Simulation summary

We ran HSE06@PBE on the (110) surface of LiPN2 (I-42d) (9.7 Å film) and found that its computed band gap is 4.41 eV.
We ran r2SCAN+rVV10 on an ultrathin sheet of 2H-WTe2 (#194) (4-layer slab) and found that its ionization potential is 4.78 eV.
We ran DFT (PBEsol) on ordered Sc0.5In0.5N (110) (#123) (4.6 Å thick layer) and found that its ionization potential is 3.87 eV.
When Ba2ScTaS6 (11-20) (#148) (7.1 Å thick layer) is calculated with WC, the electron affinity is 4.46 eV.
When a (001) film of MoNi (about 11 Å thick ({001} on the underlying tetragonal axes), with Mn for the outermost Mo) is calculated with r2SCAN meta-GGA, the density of states within about 0.2 eV of the Fermi level is 1.046 states/eV per atom, the spin polarisation near the Fermi level is -22.03 % and the largest spin moment on one atom is 4.093 μB.
When the (100) surface of TaV (Cmmm) (6.4 Å film) is calculated with DFT (PBE), the mean distance to the nearest neighbour is 2.614 Å, the distance between the film's outermost nuclei is 4.698 Å and the shortest distance between two atoms is 2.559 Å.
We ran r2SCAN meta-GGA on PtPdMg2 (010) (#12) (7.5 Å thick layer) and found that its work function is 3.71 eV.
When Sc3Al2N5 (I4/mmm) is calculated with SevenNet-0 (machine-learned potential), the formation energy is -1.56 eV/atom.
We ran optB88-vdW on TaWS2Se2 (#187) (remark: doubtful) and found that its density of states within about 0.4 eV of the Fermi level is 0.369 states/eV per atom.
We ran PW91 on ordered ZnS0.5Se0.5 (11-20) (#160) (3.9 Å thick layer) (remark: doubtful: it includes the strain energy of another functional's geometry) and found that its surface energy is 0.27 J/m2.
We ran PW91 on B31 NiSi (100) (10.3 Å thick layer) and found that its density of states within about 0.2 eV of the Fermi level is 0.415 states/eV per atom.
When the neutral V(P) defect (site 1 of 3) in InGaPAs (#1) (relative to the pure elements, supercell of 24 atoms) is calculated with PET-OMat-S (machine-learned potential), the formation energy is 2.09 eV.
When ZnSn2O5 (#63) is calculated with MACE-MPA-0 (machine-learned potential), the formation energy is -1.70 eV/atom.
When Al5P4As (I-4) is calculated with PBE+D3, the computed widest gap near the Fermi level is 1.546 eV and the computed gap between filled and empty levels is 1.546 eV.
We ran r2SCAN+rVV10 on a neutral C vacancy (site 2 of 2) in SnC (P63mc) (32-atom cell, Sn-rich) (remark: doubtful: it includes the strain energy of another functional's geometry) and found that its formation energy is 2.04 eV.
When CuZn (#166) is calculated with DFT (PBEsol), the density of states within about 0.2 eV of the Fermi level is 0.273 states/eV per atom and the mean Fermi velocity is 11.47 10⁵ m/s.
When the neutral V(Si) defect in NaAlSi (#129) (biaxially strained by +0.75% in the (001) plane, cell of 24 atoms) is calculated with DFT (PBEsol), the density of states within about 0.4 eV of the Fermi level is 0.207 states/eV per atom.
We ran DFT (PBEsol) on a thin film exposing the (110) face of Fe (≈10-Å-thick layer) and found that its density of states within about 0.2 eV of the Fermi level is 1.152 states/eV per atom, its spin polarisation near the Fermi level is 9.83 % and its largest spin moment on one atom is 2.546 μB.
We ran DFT (PBEsol) on Ga2Te3 (11-20) (#166) (6.1 Å thick layer) and found that its density of states within about 0.2 eV of the Fermi level is 0.455 states/eV per atom.
When ordered Sn0.5Ge0.5O2 (100) (#119) (3.9 Å thick layer) is calculated with r2SCAN meta-GGA, the surface energy is 0.88 J/m2.
When MgSiO3 (100) (#12) (5.2 Å thick layer) is calculated with DFT (PBEsol), the ionization potential is 6.38 eV.
We ran r2SCAN meta-GGA on a neutral Ti-on-Mo antisite in La2TiMoN4 (P-6m2) (32-atom cell) and found that its density of states within about 0.4 eV of the Fermi level is 0.231 states/eV per atom.
We ran DFT (PBEsol) on the neutral V(Bi) defect (site 2 of 2) in Ag2BiO3 (#7) (supercell size: 24 atoms) (remark: doubtful: the moment doesn't fit the electron count, so bands are partly filled on this k-mesh) and found that its computed widest gap near the Fermi level is 1.266 eV and its computed gap between filled and empty levels is 0.000 eV. Measurements on Ag2BiO3 (Pnn2) find an optical gap of 1.25 eV (roughly, at an unstated temperature, by spectroscopic ellipsometry, on a polycrystal).
When the neutral V(Sn) defect in rhombohedral CdSnO3 (supercell size: 40 atoms) is calculated with DFT-LDA, the mean outward shift of the defect site's first shell of neighbours is 0.186 Å and the largest shift of a host atom is 0.315 Å.
When an ultrathin sheet of Sb2SeTe2 (#166) (2-layer slab) is calculated with r2SCAN+rVV10, the ionization potential is 5.22 eV.
When α-Si3N4 (P31c) is calculated with DFT-LDA (remark: doubtful: it includes the strain energy of another functional's geometry), the formation energy is -1.63 eV/atom. Experiment gives it a formation enthalpy of -850.9 kJ/mol (α).
When the neutral v(Co) defect (next to 8 Si) in Co3V2Si4 (#164) (supercell size: 36 atoms) is calculated with DFT (PBEsol), the mean outward shift of the defect site's first shell of neighbours is -0.018 Å and the largest shift of a host atom is 0.068 Å.
We ran rigid-ion Morse (force field) on SrCaSn2O6 (#225) (remark: doubtful: the cell and its end members may not have kept one structure) and found that its energy of mixing from CaSnO3 and SrSnO3 in the Pm-3m structure is 2.544 meV/atom.
We ran DFT (PBEsol) on a neutral O interstitial in rutile HfO2 (P42/mnm) (24-atom cell, O-rich) and found that its formation energy is 1.31 eV.
When Mn2Fe2Co (100) (#12) (17.2 Å thick layer) is calculated with r2SCAN meta-GGA, the magnetic moment is 2.21 μB/atom.
We ran DFT-LDA on a neutral Nb-on-Ti antisite in TiNbAl6 (Cmmm) (48-atom cell, from the pure elements) (remark: doubtful: it includes the strain energy of another functional's geometry) and found that its formation energy is -0.08 eV.
We ran GFN1-xTB (tight binding) on SnGe3Si8 (Cm) and found that its computed band gap is 0.17 eV.